Simulation summary

Task: estimate the r2SCAN+D4 result for rhombohedral CdLi4N2 (No. 166) (remark: doubtful: it includes the strain energy of another functional's geometry).
Answer: ΔHf -0.41 eV/atom

Q: What does LDA give for tetragonal Cl6PoRb2 (No. 87) (remark: without LO-TO splitting)?
A: The highest-frequency Γ mode without LO–TO splitting is 286 cm^-1.

Q: What does r2SCAN0+SOC give for MgO3Ti perovskite (No. 62)?
A: The mean atomic volume is 9.6 A^3/atom.
When MgO3Ti (R-3) is measured, the volume is 10.25 Å³/atom (diffraction).

Task: estimate the r2SCAN+SOC result for tetragonal CuNbRu (No. 107).
Answer: ΔHf -0.13 eV/atom

Task: estimate the vdW-DF3-opt2 result for orthorhombic PW.
Answer: density of states N(E) averaged over approximately EF ± 0.2 eV 0.411 states/eV per atom

Q: What does r²SCAN give for trigonal Hg2MgS6Zn3 (No. 156) (external pressure of 1 GPa)?
A: The theoretical Eg is 1.26 eV.

Q: What does r2SCAN+SOC give for tetragonal AgAuTa2Zr2 (No. 99)?
A: The density of states N(E) averaged over approximately EF ± 0.4 eV is 0.814 states/eV per atom and the energy relative to the composition-weighted average of ZrTaAg and ZrTaAu in their P4/nmm forms is -3.649 meV atom⁻¹.

Q: What does HSE give for L10 IrV ((100) in-plane biaxial strain of +1%, no out-of-plane cell relaxation) (remark: without LO-TO splitting)?
A: The highest-frequency Γ mode without LO–TO splitting is 242 cm^-1.

Q: What does LDA give for LaIrPt (Imma)?
A: The density of states N(E) averaged over approximately EF ± 0.2 eV is 0.640 states/eV per atom.

Q: What does r²SCAN give for monoclinic Ga2O3 (uniaxially strained by -1% along [010])?
A: The a is 12.32 Å, the lattice parameter b is 3.009 Å, the cell length c is 5.807 Å, the crystal density is 5.953 g/cm^3, the ⟨dNN⟩ is 1.861 Å and the d_min(O–first shell) is 1.833 Å.
In experiments on Ga2O3 (C2/m), a = 4.982, c = 13.433 Å (298 K, on the paper's own axes). In experiments on unstrained Ga2O3 (β, C2/m), the density is 5.95 g/cm³.

Task: estimate the LDA result for monoclinic Mg2STe (No. 8).
Answer: Γ-point frequency of the computational cell's topmost phonon branch 333.9 cm^-1 and energy relative to the composition-weighted average of MgTe and MgS in their P63mc forms 45.73 meV atom⁻¹

Task: estimate the PBEsol+SOC result for tetragonal MoV2Zn (No. 129).
Answer: total magnetic moment per atom 0.20 μB/atom